First-principles data

## (11-20)-oriented rhombohedral Cd2Mg2S3Te surface in R3m, 10.5 Å film
HSE12 results
CBM depth below vacuum: 3.5 eV

## InAl3GaSb5 in Cm
DFT-r2SCAN results
mean Al–neighbor distance (4 nearest neighbors): 2.680 Å
mean Ga–neighbor distance (4 nearest neighbors): 2.674 Å

## trigonal Hf2Se6Ti in P-31m, nanosheet, 2 layers
rVV10 results
ionization potential: 5.5 eV

## trigonal S3Sr2Y in P-3m1, neutral S monovacancy (next to 6 Sr), 24-atom cell
DFT-PBEsol results
DOS near EF (about ±0.4 eV): 0.329 states/eV per atom

## MgPd3P in P21/m
DFT-HSE06 results
DOS near EF (about ±0.2 eV): 0.312 states/eV per atom

## LiRhF6 in R-3, Fe substituting for Rh, 1 in 4
DFT-r2SCAN results
remark: doubtful: two programs disagree under PBEsol
DOS near EF (about ±0.4 eV): 0.303 states/eV per atom
spin polarization near EF: -95.67 %
net μ_spin per cell: 9 μB

## (0 1 0)-oriented orthorhombic InNi4Sb surface in Cmcm, 8.7 Å film
vdW-DF-C09 results
work function: 4.0 eV

## Ba3FeSn2O9 in P-3m1, Y substituting for Ba (site 2 of 2), 1 in 9
DFT-r2SCAN results
a-axis length: 5.741 Å
c lattice constant: 7.070 Å
per-atom volume change ΔV/V0: 0.197 %

## triclinic ordered GaP0.875As0.125 in P1, neutral Ga monovacancy (site 5 of 8), 32-atom cell
GAM results
remark: doubtful: the moment doesn't fit the electron count, so bands are partly filled on this k-mesh
net μ_spin per cell: 1.548 μB
largest on-site spin moment: 0.274 μB

## tetragonal Cl5NiRb2 in I4mm, S atom occupying a Cl lattice site (site 2 of 2), 1 in 20
DFT-r2SCAN results
calculated largest Eg near the Fermi energy: 0.509 eV
calculated E_LUMO − E_HOMO: 0.509 eV

## CrCo in Pmma
DFT-r2SCAN results
DOS near EF (about ±0.4 eV): 1.092 states/eV per atom

## (1 1 0)-oriented tetragonal MgN2Zr surface in I41/amd, 14.1 Å film
HISS results
calculated E_gap: 2.4 eV

## Ti4Al3, (0001) film, about 11 Å thick, with In for the outermost Al
DFT-PBEsol results
calculated E_gap: 0.0 eV

## monoclinic CaRb2S4Zn2 in C2/m, In atom occupying a Zn lattice site, 1 in 8
r2SCAN+rVV10 results
net μ_spin per cell: 1 μB
largest on-site spin moment: 0.205 μB

## monoclinic Cd3O2S in Cc
DFT-HSE06 results
calculated E_gap: 1.1 eV

## KPbP in P63mc
DFT (LDA) results
calculated minimum direct energy gap: 0.762 eV

## rhombohedral Cs3SbTe3 in R3m, Zn atom occupying a Sb lattice site, 1 in 4
DFT-r2SCAN results
a-axis length: 12.21 Å
c lattice constant: 7.822 Å
average distance from the dopant site to its 3 nearest neighbors: 2.574 Å
per-atom volume change ΔV/V0: -0.873 %

## orthorhombic Nb4Ni in Fmmm
MACE-MPA-0 (machine-learned potential) results
heat of formation: 0.0 eV per atom

## (0 0 1)-oriented orthorhombic BaCINO surface in Pnma, 5.9 Å film
DFT-HSE06 results
specific surface energy: 0.2 J m⁻²

## hexagonal GeInN2Zr4 in P-6m2
DFT-HSE06 results
DOS near EF (about ±0.2 eV): 0.337 states/eV per atom

## (1 0 0)-oriented tetragonal Cr4Fe5 surface in I4/mmm, 8.3 Å film
DFT-r2SCAN results
remark: doubtful: the cells may be in different spin or electronic states, so their differences needn't come from the stated change
net magnetic moment μ: 1.6 μ_B/atom

## Ga2TeSe in P-1, neutral Te vacancy (site 2 of 2), 32-atom cell
r2SCANh results
calculated largest Eg near the Fermi energy: 0.622 eV
calculated E_LUMO − E_HOMO: 0.622 eV
measured: GaTe0.5Se0.5 (alloy, monoclinic, C2/m): band gap = 1.8 eV (nanostructure, photoluminescence)

## Sc4In2AlN7 in Imm2, neutral In-on-Sc antisite (site 4 of 4), 28-atom cell, from the pure elements
r2SCAN+D3(BJ)-ATM+SOC results
E_form: 4.8 eV

## rhombohedral Au2InSr in R-3m, Pb atom occupying an In lattice site, 1 in 8
PET-MAD-S 1.6 (machine-learned potential) results
ΔE_sub: 0.5 eV